Simulation summary

Crystal; Space group; Case; lab value; Method; Remark; Result
Nd7Mo7O30; No. 148; -; -; r2SCAN+U; "4f moments left out; the magnetic order is undecided"; net magnetic moment μ 0.07 μB/atom
rutile TiO2; P42/mnm; -; band gap = 3.0 eV (rutile, bulk); TASK; -; calculated VBM–CBM gap 2.57 eV
MgScZr2N4; No. 123; -; -; r²SCAN; -; "density 5.56 g/cm³; decomposition energy (negative if stable) -1 meV atom⁻¹; cohesive energy per atom 6.40 eV/atom; density of states at the Fermi level 0.12 per eV per atom"
TiNbN2; No. 194; -; Ti0.5Nb0.5N (alloy, Fm-3m): plasma energy = 8.57 eV (film, ellipsometry); r2SCAN, from the Fermi surface; -; average Drude plasma frequency 3.97 eV
RbGaP2; No. 4; temperature: 300; -; r²SCAN; -; c-axis phonon thermal conductivity κ_ph at T = 300 K (Boltzmann transport equation, r²SCAN meta-GGA) 1.30 W/mK
wurtzite magnesia; No. 186; -; MgO (Fm-3m): refractive index = 1.74 (mean index); r2SCAN, of the electrons alone, at long wavelengths; -; "optical birefringence 0.025; refractive index 1.679"
CsPrGaPS2; No. 63; -; -; r2SCAN+rVV10; -; "density 4.09 g/cm³; decomposition energy (negative if stable) 140 meV atom⁻¹"
ZrSn3O8; No. 47; -; -; r²SCAN; -; "density 6.47 g/cm³; decomposition energy (negative if stable) 22 meV atom⁻¹; cohesive energy per atom 5.50 eV/atom"